formula, symmetry, case, functional, remark, result, experiment
Ga4Bi3P, P-43m, -, RPBE, doubtful, average DOS within approximately ±0.2 eV of the Fermi level 0.075 states/eV per atom, -
Hf4CN2, Cmme, at 10 GPa, r²SCAN, -, average volume per atom 13 Å^3/atom, -
orthorhombic YSc2F9, Cmmm, -, GGA-PBEsol, without LO-TO splitting, highest-frequency Γ mode without LO–TO splitting 615 cm-1, -
orthorhombic HfV3N4, Cmmm, on the lattice of HfTi3N4, GGA-PBE, doubtful, computed electronic band gap 0.0 eV, -
rhombohedral H2SnWO6, R-3, -, GGA-PBEsol, -, electron effective mass m* 0.90 m0, -
wurtzite ZnS, P63mc, +1.2% biaxial strain in the (0001) plane, GGA-PBE, without LO-TO splitting, highest-frequency Γ mode without LO–TO splitting 318 cm-1, unstrained ZnS (F-43m): highest zone-centre phonon = 277 cm⁻¹ (Raman scattering at room temperature)
MnNiCl4, -, "isolated sheet, on the lattice of CdNiCl4", GGA-PBEsol, -, CBM depth below vacuum 5.7 eV, -
rhombohedral GeSi4, R3m, +2% uniaxial strain along [0001], SevenNet-0 (machine-learned potential), -, strain energy 3.036 meV atom⁻¹; applied uniaxial stress (σ > 0 for tension) 2.265 GPa, -
tetragonal HfZrO4, I41/a, -, SevenNet-0+D3(BJ) (machine-learned potential), -, lowest zone-center optical phonon frequency (negative if imaginary) 39.02 cm-1, -
InGaN2, P3m1, "+1.5% uniaxial strain along [1-100], other dimensions held", GGA-PBEsol, doubtful: the gap is so narrow that the bands may be inverted, electron effective mass m* 0.05 m0, -
rock-salt SnAs, Fm-3m, -, PET-MAD-S 1.6 (machine-learned potential), -, modulus of rigidity (Hill average) 36.10 GPa; Young's modulus (Voigt–Reuss–Hill average) 92.19 GPa; single-crystal elastic constant C11 138.9 GPa; single-crystal elastic constant C12 33.74 GPa; single-crystal elastic constant C44 27.95 GPa, -
rhombohedral Ag3Co3Sn2, R3m, spins ferromagnetic, TPSS, -, average DOS within approximately ±0.4 eV of the Fermi level 0.748 states/eV per atom; spin polarization around the Fermi energy -44.03 %; largest atomic spin magnetic moment 1.360 μ_B, -